## HfMo2TiO8 (P2/m), +1.5% uniaxial strain along [001]
PBEsol results
V/N: 11.4 Å^3/atom

## delafossite copper indium oxide (R-3m), (0001) biaxial strain, ε = +2.25%
PW91 results
V/N: 14.9 Å^3/atom
experimental value: unstrained CuInO2 (R-3m): volume = 13.60 Å³/atom (diffraction)